How well do first-principles methods describe CuHAsO4·H2O (P-1)?

### Volume
| source | value | notes |
|---|---|---|
| r²SCAN+U+rVV10 | 9.85 Å³/atom | calculated |
| r²SCAN+rVV10 | 9.86 Å³/atom | calculated |
| expt. | 10.14 Å³/atom | diffraction |

### Formation energy
| source | value | notes |
|---|---|---|
| r²SCAN+rVV10 | -1.12 eV/atom | calculated |
| r²SCAN+U+rVV10 | -1.157 eV/atom | calculated |
| expt. | -1112 kJ/mol for CuAsO5H3, or -1.152 eV/atom | formation enthalpy, triclinic geminite, powder, 298.15 K, acid-solution calorimetry |

### Density
| source | value | notes |
|---|---|---|
| r²SCAN+rVV10 | 3.73 g/cm³ | calculated |
| r²SCAN+U+rVV10 | 3.73 g/cm³ | calculated |
| expt. | 3.7 g/cm³ | triclinic |
| expt. | 3.71 g/cm³ | geminite, single crystal, calculated from X-ray cell |